Computed values

formula, symmetry, system, method, remark, cell volume per atom [Å3/atom], experimental value
Hf3Zr2VN6 (hafnium zirconium vanadium nitride), P3m1, -, PET-OMAD-S (machine-learned potential), -, 11, -
Sc3RhGaAl2SnGe, Ima2, -, PET-OMat-S (machine-learned potential), -, 19, -
Ti-Ni-Cu-Al compound TiNiCu4Al2, Pmmm, (010) in-plane biaxial strain of +1%, EAM (force field), -, 14, -
BaMg2Si2O7, C2/c, +2% uniaxial strain along [100], rigid-ion Morse (force field), -, 13, unstrained BaMg2Si2O7 (C2/c): volume = 13.19 Å³/atom (diffraction)
CaMgSn2P4, I-4, -, PET-MAD-S 1.6+D3(BJ) (machine-learned potential), -, 26, -
Ag2CaSiS4, Pmn21, (001) in-plane biaxial strain of +1.5%, SevenNet-0 (machine-learned potential), -, 24, -
IrRhSi2 (iridium rhodium silicide), P21/m, (010) in-plane biaxial strain of -0.5%, OFR2, -, 14, -
Sn2TeSe6, P-31m, -, MACE-MPA-0+D3(BJ) (machine-learned potential), -, 26, -
Sc-Hf-Cr compound ScHf2Cr9, R-3m, -, r2SCAN meta-GGA, -, 14, -
Na4AuI5 (sodium gold iodide), R-3m, -, DFT (PBEsol), -, 31, -
SrCaNb2O6 (strontium calcium niobium oxide), Pmn21, -, DFT (PBEsol), -, 12, -
AuCu3-type UAl3, -, +0.75% axial strain in the [001] direction, DFT (PBEsol), not the ground state, 19, unstrained UAl3 (Pm-3m): volume = 19.23 Å³/atom (diffraction)